Simulation summary

According to r2SCAN meta-GGA, triclinic Na4CuPdF8 [P-1, No. 2] ((001) in-plane biaxial strain of +2.4%) has a volume of 13 Å³/atom.
At the MACE-MPA-0 (machine-learned potential) level, triclinic TiSn2SiO8 [P-1, No. 2] shows a volume of 11 Å³/atom.
According to DFT (PBE), baddeleyite (ZrO2) ((010) in-plane biaxial strain of -0.5%) has a volume of 12 Å³/atom. Measurements on unstrained ZrO2 (P21/c) find a volume of 11.73 Å³/atom (298 K, diffraction).
At the DFT (PBE) level, rhombohedral TaWC2 [R-3m, No. 166] (+1.2% [0001] uniaxial strain) shows a volume of 11 Å³/atom.
At the rVV10 level, SnSO4 [Pnma] shows a volume of 14 Å³/atom. As measured, SnSO4 (Pnma) has a volume of 13.87 Å³/atom (diffraction).
At the EAM (force field) level, TiMoAl6 [P4/mmm] (+1% uniaxial strain along [001]) (remark: doubtful: it relaxed to a cell whose proportions differ from the given one's by over 8%) shows a volume of 17 Å³/atom.
At the DFT (PBE) level, InBPSb [R3m] shows a volume of 22 Å³/atom.
At the DFT (PBEsol) level, cubic MgZrRuAl [F-43m, No. 216] shows a volume of 17 Å³/atom.
According to rVV10, cubic RuSi2 [Fm-3m, No. 225] has a volume of 16 Å³/atom.
At the DFT (PBE) level, orthorhombic W5Mo [Cmmm, No. 65] (-1% [100] uniaxial strain) shows a volume of 16 Å³/atom.
According to MACE-MPA-0+D3(BJ) (machine-learned potential), orthorhombic AlB5N6 [Amm2, No. 38] has a volume of 9 Å³/atom.
At the r2SCAN meta-GGA level, TiSi [Cmmm] (at 5 GPa) shows a volume of 14 Å³/atom.